{"compound": "Yb3SnO", "space_group": "Pm-3m, #221", "method": "LAK", "volume [Å³ per atom]": 22, "experiment": "volume = 22.63 Å³/atom (diffraction)"}
{"compound": "NaSrCrO3", "space_group": "Cmce, #64", "method": "PBE+U", "lattice constant a [Å]": 5.355, "lattice constant b [Å]": 11.32, "lattice constant c [Å]": 12.48}
{"compound": "ordered InSe0.625S0.375", "space_group": "P3m1, #156", "method": "PBEsol+D3", "remark": "doubtful: it includes the strain energy of another functional's geometry", "energy of formation [eV per atom]": -0.5}
{"compound": "YSc2In2N5", "space_group": "Immm", "system": "+1.6% biaxial strain in the (001) plane", "method": "PBE", "remark": "without LO-TO splitting", "top optical phonon [cm⁻¹]": 562}
{"compound": "monoclinic ZrO2", "method": "PBE", "density [g/cm³]": 5.721, "mean distance to the nearest neighbour [Å]": 2.088, "lattice constant a [Å]": 5.176, "lattice constant b [Å]": 5.228, "lattice constant c [Å]": 5.364, "β of the conventional cell [°]": 99.68, "experiment": "density = 5.82 g/cm³ (monoclinic), a = 5.147, b = 5.204, c = 5.313 Å (X-ray powder diffraction, on the paper's own axes)"}
{"compound": "Ba2CuS3", "space_group": "P-6, #174", "system": "1.5 GPa", "method": "PBE", "remark": "doubtful: the average over energy may be far from the value at the Fermi level itself, and can even change the other way", "density of states within about 0.2 eV of the Fermi level [states/eV per atom]": 0.662, "spin polarisation near the Fermi level [%]": -36.38}
{"compound": "Co3Pt2Ni3", "space_group": "P-4m2", "system": "+2% biaxial strain in the (001) plane", "method": "PBEsol", "strain normal to the (001) plane [%]": -2.252}
{"compound": "ZrSn3S8", "space_group": "P-3m1, #164", "system": "in the ZrSn3Se8 lattice", "method": "rVV10", "bulk modulus [GPa]": 13}
{"compound": "RbCu4S3", "space_group": "P4/mmm", "method": "r2SCAN", "density of states within about 0.2 eV of the Fermi level [states/eV per atom]": 0.478}
{"compound": "PdNiSn2", "space_group": "Pmc21", "method": "PBE", "density [g/cm³]": 8.976, "mean distance to the nearest neighbour [Å]": 2.611, "lattice constant a [Å]": 3.904, "lattice constant b [Å]": 6.367, "lattice constant c [Å]": 5.992, "mean distance from the Sn site to its 8 nearest neighbours [Å]": 2.841}
{"compound": "Mg2GeSiO6", "space_group": "R3", "method": "SevenNet-0 (machine-learned potential)", "volume [Å³ per atom]": 10}
{"compound": "TiNbS4", "system": "two-dimensional crystal", "method": "PBE", "remark": "doubtful: the average over energy may be far from the value at the Fermi level itself, and can even change the other way", "spin polarisation near the Fermi level [%]": 56.97}
{"compound": "KAgSiF6", "space_group": "F-43m", "method": "PBE", "volume [Å³ per atom]": 16}
{"compound": "Sc2InAl3N6", "space_group": "Cm", "method": "r2SCAN", "energy of formation [eV per atom]": -1.3}
{"compound": "C", "space_group": "Fd-3m", "system": "at 4 GPa", "method": "PBE", "volume [Å³ per atom]": 6, "experiment": "C (Fd-3m) at ambient pressure: volume = 5.67 Å³/atom (diffraction)"}
{"compound": "TiVCN", "space_group": "P4/mmm", "method": "PBEsol", "energy of formation [eV per atom]": -1.2}
{"compound": "Ba2Sn2Se3Te3", "space_group": "P-6m2", "system": "at 2 GPa", "method": "PBEsol", "volume [Å³ per atom]": 30}
{"compound": "CoSbS", "space_group": "P2_13, #198", "system": "(001) plane strained biaxially by -2.4%", "method": "PBEsol", "lowest optical phonon at the zone centre (negative if imaginary) [cm⁻¹]": 116.3}
{"compound": "MnSnO3", "space_group": "R3c, #161", "method": "r2SCAN+rVV10", "net moment [μB per atom]": 0.0}
{"compound": "GdZnPO", "space_group": "R-3m, #166", "system": "under uniaxial strain of +0.5% in the [1-100] direction", "method": "PBEsol", "mean transverse strain [%]": -0.131}
{"compound": "Ge11C", "space_group": "Cm, #8", "method": "PBEsol", "density of states within about 0.4 eV of the Fermi level [states/eV per atom]": 0.120}
{"compound": "Sc2In3Ga3O12", "space_group": "R3", "method": "PBEsol", "density [g/cm³]": 6.143, "mean distance to the nearest neighbour [Å]": 2.005, "lattice constant a [Å]": 5.284, "lattice constant c [Å]": 28.02, "mean distance from the Ga site to its 6 nearest neighbours [Å]": 2.036}
{"compound": "Pd3P2S8", "space_group": "P-3m1, #164", "system": "(0001) plane strained biaxially by -1%", "method": "r2SCAN", "mean electron mass [electron masses]": 1.10}
{"compound": "BaB2S4", "space_group": "Cc", "system": "+2.4% biaxial strain in the (100) plane", "method": "RPBE", "mean electron mass [electron masses]": 1.18}